crystal	space group	case	method	remark	calculated energy gap of the cell's light-absorbing material [eV]	measured
SnP2S6	R3	light: sun, lifetime: 1, gap: HSE06, bands: semilocal, shift: -0.39	HSE06, with r2SCAN's spin-orbit correction and a shift set by hand	with an input set by hand	1.77	band gap 2.3 eV (layered rhombohedral R3, single crystal, UV-Vis-NIR transmission)
Ca2IP	R-3m	-	HSE06, with r2SCAN's spin-orbit correction	-	2.41	-
In2SbP	I-42d	-	HSE06, with r2SCAN's spin-orbit correction	-	0.66	-
BaGe4Rh2S6	Pbca	-	HSE06, with r2SCAN's spin-orbit correction	-	2.09	-
GeSi7	P-43m	light: 520, lifetime: 1, gap: HSE06, bands: semilocal, shift: 0.16	HSE06, with r2SCAN's spin-orbit correction and a shift set by hand	with an input set by hand	1.09	-
Cl8Cs3Nb	P63mc	-	HSE06, with r2SCAN's spin-orbit correction	-	1.87	-
Be2SnGeAs4	I-4	-	HSE06, with r2SCAN's spin-orbit correction	-	1.19	-
CuIP4Se4	Cmce	-	HSE06, with r2SCAN's spin-orbit correction	-	2.39	-
AsGeMgP	I212121	light: 520, lifetime: 1, gap: G0W0, bands: semilocal	G₀W₀@r2SCAN, with r2SCAN's spin-orbit correction	-	2.13	-
half-Heusler GePdTi	-	-	HSE06, with r2SCAN's spin-orbit correction	-	0.95	-
As4CdGa4S	R3m	-	HSE06, with r2SCAN's spin-orbit correction	-	1.37	-
HOSm	F-43m	-	HSE06, without spin-orbit coupling	4f levels left out	4.72	-
O4PdSm2	P21/c	light: 405, lifetime: 1, gap: HSE06, bands: semilocal	HSE06, without spin-orbit coupling	4f levels left out	1.66	-
AlCuGeSe4	I-4	-	HSE06, with r2SCAN's spin-orbit correction	-	1.95	AlCuGeSe4 (tetragonal): band gap 2.34 eV
B3 beryllium telluride	-	-	HSE06, with r2SCAN's spin-orbit correction	-	2.38	band gap 2.8 eV (zinc blende, 300 K, indirect, optical reflection)
SbAs3Te6	P21/m	-	HSE06, with r2SCAN's spin-orbit correction	-	0.59	-
Ba3(AsO4)2 (barium arsenate)	R-3m	-	HSE06, with r2SCAN's spin-orbit correction	-	6.27	-
AsPSnZn	Cc	light: 520, lifetime: 1, gap: HSE06, bands: semilocal	HSE06, with r2SCAN's spin-orbit correction	-	1.16	-
Al2As3Ga	Cc	-	HSE06, with r2SCAN's spin-orbit correction	-	1.98	-
Li2Mo3S4	P1	-	HSE06, with r2SCAN's spin-orbit correction	-	2.12	-